{"compound": "L12 uranium trialuminide", "method": "r2SCAN", "DOS at E_F with SOC [per eV per atom]": 0.58}
{"compound": "Mg8Pd2Pt", "space_group": "C2/m", "method": "r2SCAN", "ε_2 at 0.5 eV excluding the intraband (Drude) term": 97, "ε_2 at 0.75 eV excluding the intraband (Drude) term": 57, "ε_2 at 1 eV excluding the intraband (Drude) term": 37, "ε_2 at 1.25 eV excluding the intraband (Drude) term": 21, "ε_2 at 1.5 eV excluding the intraband (Drude) term": 15, "ε_2 at 2 eV excluding the intraband (Drude) term": 10}
{"compound": "Ac3N8NpP2", "space_group": "P-3m1", "method": "r2SCAN", "net magnetization [μ_B/atom]": 0.0}
{"compound": "lanthanum scandate", "space_group": "I4/mcm", "expt.": "LaScO3 (Pnma): refractive index 2.11 (film, ellipsometry at 400 nm)", "method": "r2SCAN shifted to the HSE06 gap", "refractive index at 589 nm (E ⊥ c)": 2.11, "refractive index n_c at 589 nm": 2.23}